| Compound | Symmetry | Case | Theory | Cell volume per atom [Å3/atom] | lab value |
|---|---|---|---|---|---|
| LiLaW2O8 | I-4 | (001) plane strained biaxially by -2% | PET-OMAD-S (machine-learned potential) | 13 | - |
| In3Na5O4 | Pmm2 | uniaxial strain ε = -0.5% along [010] | DFT-PBE | 19 | - |
| KNaH4N2 | Pm | - | DFT-PBE | 13 | - |
| Tl9Sb2AsS9 | P3m1 | - | DFT-PBE | 30 | - |
| Al4ZrC4 | P-3m1 | - | SevenNet-l3i5 (machine-learned potential) | 12 | - |
| Sr2GaSbO6 | Fm-3m | - | PET-MAD-S 1.6+D3(BJ) (machine-learned potential) | 12 | - |
| FeCoPdNi | Pmmm | - | DFT-PBEsol | 12 | - |
| Y | P63/mmc | at 6 GPa | MEAM (force field) | 30 | - |
| cubic AlSb | - | - | DFT-PBEsol | 29 | volume = 28.86 Å³/atom (diffraction) |
| β-brass (CuZn) | - | - | DFT-PBE | 13 | volume = 12.77 Å³/atom (diffraction) |
| ZnGePAs | R3m | pressure: 2 GPa | PBE+D3(BJ) | 21 | - |
| ZrCl4 | P2/c | pressure: 1.5 GPa | DFT (LDA) | 23 | ZrCl4 (P2/c) at ambient pressure: volume = 27.82 Å³/atom (diffraction) |
| V3Mn3Tl4O12 | F222 | - | PBE+U | 14 | - |
| L12 Pt3Ni | Pm-3m | (001) plane strained biaxially by -0.5% | DFT-PBE | 15 | - |
| SnGe | R3m | - | DFT-PBEsol | 29 | - |
| cubic ReO3 | Pm-3m | pressure: 10 GPa | DFT-PBEsol | 13 | ReO3 (Pm-3m) at ambient pressure: volume = 13.02 Å³/atom (diffraction) |